First-principles data

CaIn₂SiGe (C2/m, monoclinic) by r²SCAN → mean density of states in a window of roughly ±0.2 eV centred on E_F 0.103 states/eV per atom
Ta₃TiRh₂ intermetallic (P4mm, tetragonal) by optB88-vdW → mean atomic volume 16.5 Å³ per atom
α-Sb₂Te₃, +1.6% uniaxial strain along [1-100] by r²SCAN+D3(BJ) (remark: without LO-TO splitting) → ω_max(Γ) 171 cm⁻¹; vs measured: unstrained Sb2Te3 (rhombohedral, R-3m): highest zone-centre phonon = 165 cm⁻¹ (Raman spectroscopy)
Cu₂GeS₂Se (Imm2, orthorhombic) by HISS → K_0 73 GPa
aluminum telluride AlTe (Fm3̄m, cubic) by rev-vdW-DF2 → mean atomic volume 25.0 Å³ per atom
Mg2SeTe (P3m1), at 6 GPa by PBEsol → mean atomic volume 26.3 Å³ per atom
scandium tungsten oxide Sc₆WO₁₂ (R3̄, rhombohedral) by r²SCAN → mean atomic volume 11.3 Å³ per atom; vs measured: volume = 11.66 Å³/atom (diffraction)
Sn₂GeSi₉ (P3m1, trigonal) by PBEsol → mean density of states in a window of roughly ±0.4 eV centred on E_F 0.134 states/eV per atom, Voigt–Reuss–Hill shear modulus 43.14 GPa, Hill Young's modulus E_H 109.3 GPa, elastic stiffness coefficient c11 135.8 GPa, elastic stiffness coefficient c12 57.01 GPa, elastic stiffness coefficient c13 35.46 GPa
ordered Mg₀.₅Cd₀.₂₅Hg₀.₂₅S₀.₅Se₀.₅ (Pmm2, orthorhombic), +1.5% biaxial strain in the (010) plane by PET-MAD-S 1.6 (machine-learned potential) → strain energy 3.024 meV/atom, average in-plane normal stress (+ tensile, − compressive) 1.260 GPa
potassium magnesium arsenide KMg₄As₃ (R3̄m, rhombohedral) by PBEsol → elastic stiffness coefficient c13 15.01 GPa, elastic stiffness coefficient c33 54.47 GPa, elastic stiffness coefficient c44 23.90 GPa, ν_VRH 0.222, longitudinal wave velocity of the polycrystalline aggregate 4.846 km/s, isotropic aggregate V_S 2.898 km/s
Cs2MgBr4 (I4/mmm) by r²SCAN → formation energy from the elements -2.04 eV per atom
molybdenum sulfide MoS₂ (R3̄m, rhombohedral), on the lattice of HfS2 by vdW-DF → magnetic moment per atom 0.05 μB per atom